- L12 FeNi3: DFT-PBEsol net magnetic moment 1.2 μB/atom; vs measured: saturation moment per atom 1.183 μB (magnetic induction)
- Pb3CdSe4 in C2/m, +1.5% biaxial strain in the (100) plane: DFT-PBEsol (remark: doubtful) hole mass (harmonic mean over directions) 0.226 m_e
- ordered Ba0.5Sr0.5ZrO3 in No. 25, -1.5% uniaxial strain along [010]: DFT-PBEsol volume 14 Å³/atom
- TiTaAl2 in No. 156, +2.4% biaxial strain in the (0001) plane, other dimensions held: EAM (force field) (remark: doubtful: it relaxed to a cell whose proportions differ from the given one's by over 8%) energy relative to the unstrained cell 10.77 meV/atom, mean in-plane stress, positive in tension 3.738 GPa
- ordered CdSe0.5Te0.5 in No. 160, +1% biaxial strain in the (0001) plane: DFT-PBE volume 33 Å³/atom
- ordered Sn0.5Ge0.5 in No. 156, +1.2% biaxial strain in the (0001) plane: AM05 density of states within about 0.2 eV of the Fermi level 0.080 states/eV per atom
- ordered InSe0.5S0.5 in No. 187, +2% biaxial strain in the (0001) plane: r2SCAN+D4 theoretical band gap 0.6 eV
- 2H-WSe2, -1% biaxial strain in the (0001) plane: r2SCAN0 theoretical smallest direct gap 3.112 eV; vs measured: unstrained WSe2 (2H, P63/mmc): smallest direct gap 1.78 eV (single crystal, 117 K, A exciton series limit, n = 2 to 5, thickness above 200 nm, exciton absorption series)
- SiO2 in No. 63, +0.5% biaxial strain in the (100) plane: non-SCC DFTB (tight binding) energy relative to the unstrained cell 0.275 meV/atom, mean in-plane stress, positive in tension 0.502 GPa
- CsCuCl3 in C2221, -1% biaxial strain in the (001) plane: BLYP+D3 (remark: doubtful: the gap is so narrow that the bands may be inverted) hole mass (harmonic mean over directions) 1.849 m_e
- ZnTe in No. 216, +1.5% biaxial strain in the (001) plane, other dimensions held: bond-order (force field) energy relative to the unstrained cell 4.540 meV/atom, mean in-plane stress, positive in tension 1.681 GPa
- Pb3ZrTi2O9 in No. 6, -1.5% uniaxial strain along [010], other dimensions held: DFT-PBEsol (remark: doubtful) mean electron effective mass 0.98 m_e
- ordered CrTa0.5Nb0.5O4 in No. 38: PBE+U volume 11 Å³/atom
- Ba2Sb2O5 in P21/c, +2% biaxial strain in the (001) plane, other dimensions held: PBEsol+D3(BJ) mean electron effective mass 0.52 m_e
- Sr2PdO3 in No. 71, +0.75% biaxial strain in the (100) plane: DFT-PBE (remark: doubtful: the gap is so narrow that the bands may be crossed or inverted) theoretical smallest direct gap 0.394 eV
- LuInGa2O6 in No. 8: MACE-MPA-0 (machine-learned potential) volume 13 Å³/atom